DFT results

MACE-MPA-0 (machine-learned potential) gives hexagonal Ni5Mn (P-62m) (-0.75% biaxial strain in the (0001) plane) a cell volume per atom of 11.1 A^3/atom.
SOGGA gives monoclinic Sn3SeTe2 (C2/c) a cell volume per atom of 28.9 A^3/atom.
PBEsol gives Ta2In3 (P4/m) a cell volume per atom of 19.5 A^3/atom.
r²SCAN+D3(BJ) gives VTeS (P2/m) (spins alternating (001) planes) a cell volume per atom of 21.4 A^3/atom.
SOGGA predicts that Nb3Zn2 (I4/mmm) has a cell volume per atom of 16.2 A^3/atom.
PET-OMat-S (machine-learned potential) gives Sn2Pb3Se2Te3 (R-3m) a cell volume per atom of 32.2 A^3/atom.
PET-OMAD-S+D3(BJ) (machine-learned potential) predicts that orthorhombic Al2In3B3P8 (P222) (+2% biaxial strain in the (010) plane) has a cell volume per atom of 18.1 A^3/atom.
Measurements on Ca3Cu2Zn2P4 (P-3m1) find a volume of 18.71 Å³/atom (diffraction). PET-OMAD-S (machine-learned potential) gives Ca3Cu2Zn2P4 (P-3m1) a cell volume per atom of 18.1 A^3/atom.
revPBE0 predicts that In5AlSb3As3 (P3m1) has a cell volume per atom of 31.0 A^3/atom.
LDA predicts that rhombohedral Al2GaNi4Y (R-3m) has a cell volume per atom of 13.6 A^3/atom.
PBEsol gives hexagonal Ti3Se4 (P6_3/m) a cell volume per atom of 20.8 A^3/atom.
r²SCAN0 predicts that rhombohedral GaYN2 (R-3m) has a cell volume per atom of 11.8 A^3/atom.
When TaNO (P21/c) is measured, the volume is 10.76 Å³/atom (diffraction). SevenNet-0 (machine-learned potential) predicts that β-TaNO (P21/c) has a cell volume per atom of 10.9 A^3/atom.
PBEsol gives rhombohedral ordered Cd0.25Hg0.75S0.75Se0.25 (R3m) a cell volume per atom of 20.9 A^3/atom.
HSE06 predicts that monoclinic ordered ZnSi0.25Ge0.75O3 (Cm) (+1% biaxial strain in the (010) plane) has a cell volume per atom of 14.1 A^3/atom.
optPBE-vdW predicts that tetragonal Al3NiRu2 (P4/mmm) has a cell volume per atom of 13.2 A^3/atom.